DFT results

GFN1-xTB (tight binding) gives NbSSe (P3m1) ((0001) biaxial strain, ε = +0.8%) a mean density of states in a window of roughly ±0.4 eV centred on EF of 1.040 states/eV per atom, an energy relative to the unstrained structure of 0.992 meV atom⁻¹ and an average in-plane normal stress (+ tensile, − compressive) of 0.940 GPa.
DFT-PBEsol gives spinel V2MgO4 (remark: not the ground state; doubtful) a mean density of states in a window of roughly ±0.4 eV centred on EF of 0.638 states/eV per atom and a spin polarization near the Fermi level of 87.67 %.
DFT-r2SCAN gives Sn2Ni9Sb (I4/mmm) (remark: doubtful: the average over energy may be far from the value at the Fermi level itself, and can even change the other way) a mean density of states in a window of roughly ±0.4 eV centred on EF of 0.778 states/eV per atom.
DFT-r2SCAN gives Ni4SiGe3 (Pmn21) (+1.5% [001] uniaxial strain) a mean density of states in a window of roughly ±0.4 eV centred on EF of 0.306 states/eV per atom and a longitudinal stress in uniaxial tension (+) or compression (−) of 1.748 GPa.
DFT-PBE gives Mo3Ti3Si5 (Cm) a mean density of states in a window of roughly ±0.4 eV centred on EF of 0.642 states/eV per atom.
DFT-PBE gives Sc2Pt8GaSb (R3m) (at 6 GPa) a mean density of states in a window of roughly ±0.4 eV centred on EF of 0.452 states/eV per atom.
DFT-PBEsol gives Cr4FeMnS8 (F-43m) (uniaxial ε_[110] = -3%, ε⊥ = 0) (remark: not the ground state; doubtful: the average over energy may be far from the value at the Fermi level itself, and can even change the other way) a mean density of states in a window of roughly ±0.4 eV centred on EF of 0.585 states/eV per atom and a spin polarization near the Fermi level of -20.22 %.
DFT (LDA) gives CrHfSb2 (P-3m1) a mean density of states in a window of roughly ±0.4 eV centred on EF of 0.599 states/eV per atom and a maximum spin magnetic moment on a single atom of 2.461 μ_B.
DFT-PBE predicts that IrAl5Cu (P-6m2) (+1.5% biaxial strain in the (0001) plane) has a mean density of states in a window of roughly ±0.4 eV centred on EF of 0.404 states/eV per atom and an average in-plane normal stress (+ tensile, − compressive) of 1.998 GPa.
DFT-PBEsol gives Ti2WNbO8 (Cm) a mean density of states in a window of roughly ±0.4 eV centred on EF of 0.235 states/eV per atom.
GFN1-xTB (tight binding) gives InB5As6 (Amm2) (under 3 GPa) (remark: doubtful: it relaxed to a cell whose proportions differ from the given one's by over 8%) a mean density of states in a window of roughly ±0.4 eV centred on EF of 0.147 states/eV per atom.
DFT-r2SCAN predicts that NiPtFeCr (Pmm2) ((100) biaxial strain, ε = +0.75%) has a mean density of states in a window of roughly ±0.4 eV centred on EF of 0.787 states/eV per atom, a spin polarization near the Fermi level of -2.46 %, a maximum spin magnetic moment on a single atom of 3.171 μ_B, an energy relative to the unstrained structure of 1.489 meV atom⁻¹ and an average in-plane normal stress (+ tensile, − compressive) of 2.704 GPa.
DFT (LDA) gives SnLiSr (P63/mmc) ((0001) biaxial strain, ε = +1%) (remark: doubtful) a mean density of states in a window of roughly ±0.4 eV centred on EF of 0.215 states/eV per atom.
optB88-vdW predicts that infinite-layer FeSrO2 (ferromagnetic configuration) has a mean density of states in a window of roughly ±0.4 eV centred on EF of 0.478 states/eV per atom, a spin polarization near the Fermi level of -67.72 % and a maximum spin magnetic moment on a single atom of 2.929 μ_B. As measured, FeSrO2 (P4/mmm) has an ordered moment of 3.6 μB (for Fe, at 10 K, by neutron diffraction, on a powder).
PBE+D3(BJ) gives Nb2TiSnS8 (P3m1) a mean density of states in a window of roughly ±0.4 eV centred on EF of 0.355 states/eV per atom.
DFT-PBEsol gives VSi5C6 (P-4m2) (under 10 GPa) a mean density of states in a window of roughly ±0.4 eV centred on EF of 0.182 states/eV per atom.